First-principles data

With DFT-PBEsol, we obtain for Co$_4$MnSc in F$\bar{4}$3m (keeping the YMnCo$_4$ lattice) an average distance from each atom to its closest neighbor of 2.550 Å and a mean distance between the scandium site and the 16 closest atoms of 2.867 Å.
Calculations on Nb$_2$W$_2$GeSi$_7$ in P4mm with r²SCAN+SOC yield a volume of 14.2 Å^3/atom.
Calculations on Sc$_2$Sr$_3$O$_5$S in P4/mmm (under biaxial strain of +0.75% in the (001) plane) with DFT-PBEsol yield a volume of 16.0 Å^3/atom.
Calculations on L21 GaFe$_2$Mn in Fm$\bar{3}$m with DFT (LDA) (remark: not the ground state) yield a D(E) averaged from about 0.2 eV below to about 0.2 eV above E$_F$ of 0.553 states/eV per atom, an avg. Fermi velocity v$_F$ of 1.325 10⁵ m/s, a spin polarization near the Fermi level of 77.19 % and a highest spin magnetic moment among all atomic sites of 2.126 Bohr magnetons.
With DFT-PBEsol, we obtain for ordered Si$_{0.5}$Ge$_{0.125}$Sn$_{0.375}$ in Amm2 a Voigt–Reuss–Hill shear modulus of 36.48 GPa, a modulus of elasticity (Hill average) of 91.99 GPa, a VRH Poisson's ratio of 0.261, an empirical-model Hv of 5.509 GPa, a v$_L$ (polycrystal) of 5.043 km s⁻¹ and a speed of sound (shear waves, polycrystal) of 2.869 km s⁻¹.
With r²SCAN+SOC, we obtain for Pt4Al3GaGe4 in P-43m a mixing energy relative to PtAlGe and PtGaGe in the F$\bar{4}$3m structure of -0.328 meV/atom.
With optPBE-vdW, we obtain for Sn$_2$InFe$_3$ in P6/mmm (remark: not the ground state) a magnetic moment of 0.93 μB/atom.
Calculations on B2 CoFe in Pm-3m with DFT (r2SCAN) yield a volume of 11.4 Å^3/atom. In experiments on it, the volume is 11.66 Å³/atom (diffraction).
With DFT (r2SCAN), we obtain for In2GaAlSbAs3 in P1, triclinic a formation energy of -0.39 eV/atom.
With RS-DDH, we obtain for orthorhombic ScLaO$_3$ a calculated minimum direct band gap of 6.316 eV. When it is measured, the band gap is 6.0 eV (onset of optical conductivity).
With DFT-PBEsol, we obtain for WZ InP (under biaxial strain of -1.6% in the (11$\bar{2}$0) plane) (remark: doubtful) a static k value of 13.7. As measured, unstrained InP (zincblende, F-43m) has a static permittivity of 12.6 (300 K).
Calculations on PbSnHf$_4$As$_6$ in I$\bar{4}$2m (+1.6% (100) biaxial strain, out-of-plane dimension fixed) with hybrid DFT (HSE06) yield a calculated band gap of 0.00 eV.
With hybrid DFT (HSE06), we obtain for TlMgO$_6$I in P312 (external pressure of 12 GPa) a calculated band gap of 2.63 eV.
Calculations on zinc-blende MgSe in F$\bar{4}$3m (under biaxial strain of +0.75% in the (111) plane) with DFT (r2SCAN) yield a lattice parameter a of 5.957 Å, a mass per unit volume of 3.245 g/cm³, an average distance from each atom to its closest neighbor of 2.574 Å, a shortest Mg nearest-neighbour distance of 2.574 Å, a maximum first-shell bond length around magnesium of 2.582 Å and a strain along the (111) plane normal of -0.570 %. When unstrained MgSe (phase not stated) is measured, the density is 4.21 g/cm³.
With DFT-PBEsol, we obtain for GaMn$_2$Ge in Fm$\bar{3}$m a calculated band gap of 0.00 eV.
With optPBE-vdW, we obtain for Tl$_2$Mg$_6$N in Fm$\bar{3}$m a volume of 19.8 Å^3/atom.